DFT results

* rhombohedral Ba2 Bi1 La1 O6 in R-3: DFT (r2SCAN) (remark: doubtful) reciprocal of the direction-averaged inverse hole effective mass 1.443 mₑ
* trigonal As1 Rh3 Zn2 in P-3m1: hybrid DFT (HSE06) (remark: doubtful: it includes the strain energy of another functional's geometry) formation energy per atom -0.61 eV per atom
* Sr4AgAu2Bi in R-3m: DFT (PBEsol) cell volume per atom 29.3 Å³/atom
* Ta3Cr5 in P4/mmm, on the lattice of V3Cr5: DFT (r2SCAN) mean density of states in a window of roughly ±0.2 eV centred on EF 0.513 states/eV per atom
* Cl3 V1, two-dimensional (2D) nanosheet, with the lattice vectors of TiCl3: r2SCAN+rVV10 magnetic moment 0.50 μB/atom
* B2 VRu in Pm-3m, uniaxial strain ε = -1.2% along [111]: DFT (r2SCAN) a-axis lattice constant 2.982 Å, volumetric mass density 9.518 g/cm³, avg. NN distance rNN 2.555 Å, d_min(Ru–first shell) 2.555 Å, maximum distance from Ru to its first-shell neighbors 2.592 Å, average lateral strain 0.399 % [expt.: unstrained VRu (Pm-3m): a = 3.003 Å (polycrystal, X-ray diffraction)]
* chalcopyrite AgGaSe2 in I-42d, +1.12% [001]/[110] shear strain: DFT (r2SCAN) computed direct gap Eg,dir 0.806 eV [expt.: unstrained AgGaSe2 (chalcopyrite, I-42d): band gap 1.83 eV (300 K)]
* SrMgSi in Pnma, +1% uniaxial strain along [100]: hybrid DFT (HSE06) computed electronic band gap 0.40 eV
* trigonal Cd2 Pb1 Se1 Te2 in P3m1: MS2 (remark: doubtful: it includes the strain energy of another functional's geometry) formation energy per atom -0.32 eV per atom
* Heusler VFe2Al, biaxial ε∥ = +1%, (001) plane: DFT-LDA mean density of states in a window of roughly ±0.2 eV centred on EF 0.122 states/eV per atom, energy relative to the unstrained structure 3.516 meV per atom, average in-plane normal stress (+ tensile, − compressive) 5.101 GPa
* orthorhombic Ge3 Pd2 Pt4 in Amm2, uniaxial strain ε = +2% along [010]: optB86b-vdW mean density of states in a window of roughly ±0.2 eV centred on EF 0.235 states/eV per atom
* β-Cr2N in P-31m: MS-B86bl cell volume per atom 9.6 Å³/atom [expt.: volume 9.97 Å³/atom (diffraction)]
* orthorhombic Au3 Fe4 Pt2 in Imm2: PET-OMat-S (machine-learned potential) modulus of rigidity (Hill average) 42.03 GPa, modulus of elasticity (Hill average) 113.2 GPa, Poisson's ratio (Hill) 0.346, polycrystalline longitudinal sound velocity 3.464 km/s, aggregate shear-wave velocity VS 1.680 km/s, Debye temperature ΘD from the average sound velocity 228.3 K
* orthorhombic Al4 Ba1 Se4 Sr1 Te4 in C222: DFT-LDA computed electronic band gap 1.97 eV
* trigonal S1 Se1 W1 in P3m1, P3m1 ordering, 13% unlike pairs: DFT-LDA (remark: doubtful: it includes the strain energy of another functional's geometry) formation energy per atom -0.81 eV per atom
* monoclinic Ba2 Mg6 Pb1 Si2 in Cm: SevenNet-l3i5 (machine-learned potential) (remark: without LO-TO splitting) highest optical phonon frequency at Γ 252 cm⁻¹
* rhombohedral Cu1 F6 Mo1 in R-3: DFT (PBEsol) cell volume per atom 13.2 Å³/atom
* tetragonal Co1 Fe1 Ge1 V1 in P4mm: BLYP+SOC magnetic moment 0.50 μB/atom [expt.: Co1 Fe1 Ge1 V1 (alloy, Im-3m): saturation moment per atom 0.4481 μB (100 K, magnetization isotherm to 3 T)]
* tetragonal Si1 Zr2 in P4/nmm: DFT (r2SCAN) mean density of states in a window of roughly ±0.2 eV centred on EF 0.630 states/eV per atom, modulus of rigidity (Hill average) 64.84 GPa, modulus of elasticity (Hill average) 165.3 GPa, elastic constant C11 167.4 GPa, elastic constant C12 106.0 GPa, elastic constant C13 70.86 GPa
* Mg4MnCd3S4Te4 in Cm, +3% uniaxial strain along [010]: DFT (r2SCAN) CBM effective mass 0.22 mₑ
* monoclinic Co1 Ni1 in C2/m: RPA@PBEsol (remark: doubtful: it includes the strain energy of another functional's geometry) formation energy per atom -0.02 eV per atom
* monoclinic Ge1 S2 in P21/c, with the lattice vectors of SiS2: HSE06+D3 computed electronic band gap 3.46 eV [expt.: unstrained Ge1 S2 (phase not stated): band gap 3.4 eV]
* In6N3P2As in Pmm2: DFT (r2SCAN) formation energy per atom 0.15 eV per atom
* orthorhombic Cu4 Hf1 Si4 Ti2 in Imm2: DFT (r2SCAN) maximum distance from Cu to its first-shell neighbors 2.471 Å